HSE06+D3 predicts that OsO<sub>4</sub> (space group I-42m) (at a pressure of 6 GPa) (remark: doubtful: two programs disagree under rVV10) has a calculated band gap of 4.16 eV.

GW (G0W0@HSE06) predicts that Rb<sub>2</sub>ZrCl<sub>6</sub> (space group P-3m1) has a calculated band gap of 6.64 eV.

HSE06 gives Ag3NbO4 (space group Imm2) a calculated band gap of 1.85 eV.

In experiments on CsI (Pm-3m), the band gap is 6.2 eV. LDA predicts that B2 CsI has a calculated band gap of 3.77 eV.